1. tetragonal BaCaMn2O6 (P4/mmm): r2SCAN meta-GGA (remark: not the ground state) total magnetic moment per atom 0.6 μB/atom
2. rhombohedral LaLuIn2O6 (R32): DFT (PBEsol) (remark: without LO-TO splitting) maximum zone-center phonon frequency (no LO-TO splitting) 631 cm-1
3. WMo2S6, 2D sheet, +1.2% biaxial strain in its plane: RPBE+SOC ionisation energy 5.7 eV
4. triclinic MgCdZn2O4 (P1), P1 order with 73% unlike pairs: SCAN (remark: doubtful: it includes the strain energy of another functional's geometry) energy relative to the ordered Cm structure -11.20 meV per atom
5. elpasolite CLLC (Fm-3m), +0.75% shear strain between [001] and [110]: r2SCAN meta-GGA static dielectric constant κ 10
6. HfVS4, 2D sheet: MS2 work function φ 6.1 eV
7. rhombohedral CdCuSn2O6 (R3): DFT (PBEsol) density of states at the Fermi level 0.360 states/eV per atom, spin polarization P close to the Fermi level -99.99 %, highest spin magnetic moment among all atomic sites 0.623 μB
8. HfWC2 (P4/mmm), on the lattice of HfTiC2: PET-OMAD-S (machine-learned potential) Voigt–Reuss–Hill shear modulus 147.5 GPa, VRH-averaged elastic modulus E 377.5 GPa, elastic stiffness coefficient c11 481.2 GPa, elastic stiffness coefficient c12 241.0 GPa, elastic stiffness coefficient c13 131.5 GPa, elastic stiffness coefficient c33 596.3 GPa
9. trigonal AuInSn2 (P-3m1): WC near-Fermi-level density of states (DOS, window half-width ≈ 0.2 eV) 0.359 states/eV per atom, average Fermi velocity 9.340 10⁵ m/s
10. Li3NbS4 (P-43m), +2.25% biaxial strain in the (001) plane, other dimensions held: optB88-vdW E_strain 2.759 meV per atom, half-trace of the in-plane stress tensor (compression negative) 0.702 GPa
11. willemite-II silicon nitride: DFT (PBEsol) relative total energy (Fd-3m phase taken as zero) 6.44 meV per atom
12. rhombohedral MoCoAl10 (R-3), -0.5% uniaxial strain along [1-100]: EAM (force field) (remark: doubtful: it relaxed to a cell whose proportions differ from the given one's by over 8%) E_strain 0.127 meV per atom, uniaxial stress (+ tensile, − compressive) -0.512 GPa
13. MnAu2 (I4/mmm), +3% biaxial strain in the (001) plane: DFT (PBEsol) near-Fermi-level density of states (DOS, window half-width ≈ 0.2 eV) 0.345 states/eV per atom, average Fermi velocity 7.611 10⁵ m/s, spin polarization P close to the Fermi level -7.00 %, highest spin magnetic moment among all atomic sites 3.739 μB, E_strain 12.57 meV per atom, half-trace of the in-plane stress tensor (compression negative) 4.451 GPa; vs measured: unstrained MnAu2 (CaC2 type, I4/mmm): ordered moment 3 μB (for Mn)
14. CoAuAg2 (Pmm2): DFT (PBE) D_calc 12.03 g/cm³, mean nearest-neighbour (NN) spacing 2.798 Å, cell length a 2.799 Å, unit cell dimension b 4.627 Å, unit-cell edge length c 5.028 Å, mean distance d_avg of the 12 nearest atoms from the Co site 2.839 Å
15. monoclinic Sc2AlGaO6 (Cm): HSEsol calculated direct gap E_g,dir 5.716 eV
16. trigonal GeSiO4 (P321): DFT-LDA volume per atom 16 Å³ per atom
17. tetragonal La3TiAl2O9 (P4/mmm): MACE-MPA-0 (machine-learned potential) (remark: without LO-TO splitting) maximum zone-center phonon frequency (no LO-TO splitting) 666 cm-1
18. W2MoS3Se3, 2D sheet, +2% biaxial strain in its plane: PET-MAD-S 1.6 (machine-learned potential) E_strain 12.08 meV per atom, mean normal membrane stress (tension positive) 3.045 N/m
19. C15 HfCo2 (Fd-3m): DFT (PBE) (remark: doubtful) total magnetic moment per atom 0.4 μB/atom
20. WC-type niobium nitride, +1% biaxial strain in the (0001) plane: DFT (PBEsol) (remark: without LO-TO splitting) maximum zone-center phonon frequency (no LO-TO splitting) 536 cm-1
21. monoclinic Sn2GeSi3N8 (Pm), +1.2% biaxial strain in the (001) plane: DFT (PBEsol) longest Sn–neighbour distance in the first coordination sphere 2.054 Å, ε_zz (z normal to the (001) plane) -0.926 %
22. orthorhombic Fe5Co3 (Cmmm), +1.5% biaxial strain in the (001) plane, other dimensions held: DFT (PBE) total magnetic moment per atom 2.3 μB/atom
23. trigonal PbSi3C2Ge2 (P3m1): DFT-LDA near-Fermi-level density of states (DOS, window half-width ≈ 0.4 eV) 0.255 states/eV per atom
24. orthorhombic RbAuSe (Cmcm), +1.6% biaxial strain in the (100) plane: PW91 volume per atom 35 Å³ per atom; vs measured: unstrained RbAuSe (Cmcm): volume 31.76 Å³/atom (diffraction)
25. trigonal Zr2HfN3 (P-3m1), on the lattice of Zr2TiN3: r2SCAN meta-GGA near-Fermi-level density of states (DOS, window half-width ≈ 0.2 eV) 0.280 states/eV per atom
26. tetragonal La2FeTiO6 (P4/mmm): DFT-LDA (remark: doubtful) total magnetic moment per atom 0.3 μB/atom
27. zincblende zinc sulfide, +0.8% uniaxial strain along [001]: Stillinger-Weber (force field) E_strain 0.206 meV per atom, uniaxial stress (+ tensile, − compressive) 0.418 GPa
28. monoclinic TaMo3N4 (P2/m), +1.5% uniaxial strain along [001]: r2SCAN meta-GGA volume per atom 10 Å³ per atom
29. tetragonal BaAl2HfO6 (I-42m): r2SCAN meta-GGA D_calc 7.246 g/cm³, mean nearest-neighbour (NN) spacing 2.013 Å, cell length a 5.313 Å, unit-cell edge length c 7.564 Å, mean distance d_avg of the 4 nearest atoms from the Hf site 2.097 Å
30. rhombohedral Zr2CO (R-3m), at 7.5 GPa: revPBE near-Fermi-level density of states (DOS, window half-width ≈ 0.2 eV) 0.287 states/eV per atom, average Fermi velocity 7.062 10⁵ m/s
31. TaO2 (I41/amd): r2SCAN meta-GGA volume per atom 12 Å³ per atom; vs measured: TaO2 (I41/a): volume 11.31 Å³/atom (diffraction)
32. tetragonal NaYBi (I4/mmm), -3% biaxial strain in the (001) plane: DFT (PBE) near-Fermi-level density of states (DOS, window half-width ≈ 0.2 eV) 0.505 states/eV per atom, E_strain 19.30 meV per atom, half-trace of the in-plane stress tensor (compression negative) -3.527 GPa